Simulation summary

Compound  Space group  Case  Theory  Remark  Result  measured
Pb$_{6}$OTe$_{5}$  C2/m  -  HSE06@PBE  -  calculated band gap 0.96 eV  -
InBr  Cmcm  -  r2SCAN  -  density 4.967 g/cm³; mean distance to the nearest neighbour 2.989 Å; lattice constant a 4.575 Å; lattice constant b 12.42 Å; lattice constant c 4.581 Å; mean distance from the Br site to its 5 nearest neighbours 3.226 Å  density 4.98 g/cm³, a = 4.46, b = 12.39, c = 4.73 Å (diffraction, on the paper's own axes)
WMoSe$_{2}$Te$_{2}$  P$\bar{6}$m2  uniaxial [11$\bar{2}$0] strain of +2%  GW (G₀W₀@LDA)  doubtful  calculated band gap 0.84 eV  -
RbBSe$_{3}$  P2$_{1}$/c  -  r2SCAN  -  calculated band gap 1.88 eV  -